Computed values

Within r2SCAN, CaAg₄MgS₄ in P3̄m1 is found to have a density of 5.24 g/cm³, an energy above competing phases of 66 meV/atom and a cohesive energy of 3.55 eV/atom.
FeCo₈ in I4/mmm was studied in r²SCAN+rVV10, where its formation energy equals 0.0 eV per atom.
Within the study of adsorption in BEEF-vdW (on RPBE's structures), the (001) facet of TaMo₇ in Immm is found to have a spread of the adsorption energy of CO over BEEF-vdW's ensemble of 0.21 eV.
Ge₆SiO₈ in F4̄3m was studied in r²SCAN+rVV10, where its shear modulus equals 25 GPa and its Young's modulus equals 63 GPa.
Ag7ZnAu8F32 in I422 was studied in PBE0, where its calculated band gap equals 0.0 eV.
Within r²SCAN+rVV10, Sc₃In₂Te₆ in C2/m is found to have an energy of the cheapest swap of two unlike atoms of 0.54 eV.
Within r2SCAN, the (224̄3) facet of hexagonal C40 TiSi₂ is found to have a surface energy of 1.9 J/m².
spinel CuAl₅S₈ was studied in DD-r²SCANH with spin-orbit coupling, where its excess of the least direct gap over the band gap by DD-r2SCANH equals 0.02 eV.
Within scattering in proportion to the density of states in r²SCAN with spin-orbit coupling, stannite Cu₂ZnSiTe₄ in I4̄2m (temperature: 300, doping: 20) is found to have a Seebeck coefficient with 10²⁰ electrons per cm³ at 300 K, with scattering in proportion to the density of states of -25 μV/K and a Seebeck coefficient with 10²⁰ holes per cm³ at 300 K, with scattering in proportion to the density of states of 48 μV/K.
The (10-11) surface of Pd4Sb3Te5 in R3 was studied in r2SCAN (remark: on the Te side of (10−11), next to Pd and Te), where its energy of H2's fragments side by side in r2SCAN equals 0.80 eV.
Nb₃Se₂ in I4/mmm was studied in r²SCAN+D4, where its exfoliation energy equals 22.1 meV/Å² and its exfoliation energy without the dispersion term equals 7.23 meV/Å².
Within band alignment (HSE06, as a correction to r²SCAN+rVV10), the (100) facet of Cs₂AgBiF₆ in Fm3̄m (against: InP) (remark: about 1.3 eV less on a face of like energy) is found to have a barrier for electrons from InP by HSE06 of 3.36 eV.
A neutral nitrogen-site vacancy in YTi₄N₆ in Cmcm was studied in r2SCAN, where its change of the net moment by a vacancy equals 0.00 μB.
Within r2SCAN, YPd₆Si₄ in P6̄m2 is found to have a density of 8.29 g/cm³, an energy above competing phases of 14 meV/atom, a cohesive energy of 5.11 eV/atom and a states at Fermi level of 0.37 per eV per atom.
Within r2SCAN, Ti₂ReB₂ in P4/mbm is found to have a formation energy of -0.9 eV per atom.
Within r²SCAN, against HSE06's band edges, phosphorus at an interstitial site in pyrochlore-type Sc₂Si₂O₇ is found to have a defect's donor level, below the conduction-band bottom of 1.26 eV, a defect's acceptor level, above the valence-band top of 4.41 eV and a defect's deepest level, from the nearer band edge of 2.27 eV.
Within the study of doping limits (r²SCAN+rVV10, against HSE06's band edges), Mg3Te2Se in Cc is found to have a n-type doping limit below the conduction-band bottom of -0.29 eV and a p-type doping limit above the valence-band top of 0.33 eV.
A neutral magnesium-site vacancy in BaMg₂Au₃ in P6/mmm was studied in r2SCAN, where its change of the net moment by a vacancy equals 0.00 μB.
Within PBEsol ΔSCF, scaled to measurement, Ba4Mg(CN2)4F2 in P21/c is found to have an estimated energy of Ce³⁺'s lowest 4f-5d absorption of 3.88 eV.
PrMn₂Ge₂ in I4/mmm was studied in r2SCAN, where its density equals 6.83 g/cm³, its energy above competing phases equals -120 meV/atom and its states at Fermi level equals 0.44 per eV per atom.
Within r²SCAN+D4, Bi₂GeSe₄ in R3̄m is found to have a density of 6.98 g/cm³ and an energy above competing phases of 28 meV/atom.
Within HSE06, LiBi₄Cu₃W₈O₃₂ in P1̄ is found to have a calculated band gap with spin-orbit coupling of 2.03 eV, a density of 7.80 g/cm³ and an energy above competing phases of 16 meV/atom.
LiEuCu₂Ge₂ in P3̄m1 was studied in r2SCAN, where its largest atomic moment equals 6.74 μB, its magnetisation equals 0.00 T, its size of the spin polarisation at Fermi level equals 0.00 % and its lead of parallel spins over the best other order equals -11 meV per magnetic atom.
Within r2SCAN, RuSn₂ in I4/mcm is found to have a density of 9.58 g/cm³, an energy above competing phases of 68 meV/atom, a cohesive energy of 4.37 eV/atom and a states at Fermi level of 0.57 per eV per atom.
Within the study of a defect (r²SCAN, against HSE06's band edges), neon at an interstitial site in ordered ZnSe₀.₇₅S₀.₂₅ in R3m is found to have a defect's formation energy in mid-gap, under the growth that favours it of 1.36 eV and an interstitial's formation energy in mid-gap, from its element of 1.36 eV.
The (001) facet of D022 TaPd₃ was studied in LDA, where its surface energy equals 2.6 J/m².
Ba4Nb2WO12 in R-3m was studied in a search for surface states (r²SCAN), where its calculated semilocal surface band gap equals 3.10 eV.
The (210) facet of SiAs₄S₈ in F4̄3m was studied in r²SCAN+rVV10, where its surface energy equals 0.2 J/m².
Within r2SCAN, ordered Mg₀.₅Zn₀.₅Au in Fm3̄m (non-spin-polarized) is found to have a volume of 16 Å³ per atom.
A neutral oxygen-site vacancy in double perovskite Ca₂FeWO₆ in P2₁/c (oxygen-rich environment) was studied in r²SCAN+U, where its formation energy equals 5.8 eV.
Cs₁₆IF₁₅ in Fm3̄m was studied in r2SCAN, where its volume equals 26 Å³ per atom.
Within HSE06, Mg2HgCdSe4 in Pmn21 is found to have a calculated least direct gap of 2.06 eV.